Compound  Space group  Case  experiment  Theory  Remark  Calculated direct band gap [eV]
Hf2ZrSe6  C2/m  sheet, 2 layers  -  PBE+D3(BJ)  -  0.464
Na₄SnS₄(001) slab  No. 114  slab thickness = 7.0 Å  -  HSE06@PBE  -  3.035
carobbiite (KF)  -  (001) surface plane, slab thickness = 16.3 Å  bulk KF (NaCl structure, Fm-3m): band gap 11.0 eV (approximate value)  PBE+D4  -  5.314
zinc blende BP(110) slab  No. 216  slab thickness = 9.6 Å  BP (F-43m): smallest direct gap 4.25 eV (film, photo- and electroreflectance)  HSE06@PBE  -  2.328
BaCdPF  P4/nmm  (100) surface, 8.6 Å film  -  GLLB-SC  -  2.557
iron pyrite (FeS₂)  -  (001) surface plane, slab thickness = 10.6 Å  -  HSE  doubtful  2.114
InGaAlP3  P3m1  (11-20) surface, 8.0 Å film  -  HSE06@PBE  -  2.342
zinc blende AlAs  -  -  smallest direct gap 3.03 eV (zinc blende, 300 K)  HSE06@PBE  -  2.532
GeSiO₄(010) slab  No. 14  slab thickness = 4.3 Å  -  HSE06@PBE  -  5.009
α-V2O5  Pmmn  -  smallest direct gap 2.3 eV (powder, diffuse reflectance)  HSE  -  3.600
NbOI₂  No. 5  atomically thin sheet, 2-layer  -  r2SCAN+rVV10  -  1.122
Al₂BAs₃  No. 156  -  -  HSE  -  1.025